DFT results

Within r2SCAN+rVV10, fluorite-type Al2Cu is found to have a volume of 16 Å³ per atom. Experimentally, Al2Cu (I4/mcm) has a volume of 14.96 Å³/atom (diffraction).

TiFePd (Imma, no. 74) was studied in PBE (remark: doubtful), where its volume equals 15 Å³ per atom.

Within Stillinger-Weber (force field), Zn4S3Se (P3m1, no. 156) is found to have a volume of 21 Å³ per atom.

Within PBE, NaLaTi2O6 (P4/mmm, no. 123) is found to have a volume of 12 Å³ per atom.

Within PBE, Nd5Co19B6 (P6/mmm, no. 191) is found to have a volume of 12 Å³ per atom. When it is measured, the volume is 12.66 Å³/atom (diffraction).

Within PET-OMat-S (machine-learned potential), La2CoSnO6 (Fm-3m, no. 225) (at 10 GPa) is found to have a volume of 12 Å³ per atom.

Within PBE+D4, rock-salt BiSe (at 1 GPa) is found to have a volume of 28 Å³ per atom. In experiments on BiSe (Fm-3m) at ambient pressure, the volume is 26.87 Å³/atom (diffraction).

Within PBE, Ba2ZrTiSe6 (Pmm2, no. 25) (at 6 GPa) is found to have a volume of 26 Å³ per atom.

Within r2SCAN, Pt5CoAl6 (Cmmm, no. 65) (remark: doubtful: it relaxed to a cell whose proportions differ from the given one's by over 8%) is found to have a volume of 14 Å³ per atom.

Within PBEsol, CsGaOSe (Pmm2, no. 25) (at 0.5 GPa) is found to have a volume of 25 Å³ per atom.

Within MACE-MPA-0 (machine-learned potential), LaYAl2O6 (Imm2, no. 44) (biaxially strained by +0.5% in the (001) plane) is found to have a volume of 11 Å³ per atom.

Within PBE, In2GaP2As (Imm2) (+1.5% biaxial strain in the (001) plane) is found to have a volume of 26 Å³ per atom.

Within PBE+U, Sr4TiV3O12 (C2/m, no. 12) is found to have a volume of 12 Å³ per atom.

CoAl (P-6m2, no. 187) was studied in r2SCAN+rVV10, where its volume equals 12 Å³ per atom.

Within rev-vdW-DF2, AlB5N4P2 (Cm, no. 8) (at 2 GPa) is found to have a volume of 12 Å³ per atom.

Cd2HgZnTe4 (P3m1, no. 156) (P3m1 configuration, 10% heteroatomic pairs) was studied in SevenNet-l3i5 (machine-learned potential), where its volume equals 35 Å³ per atom.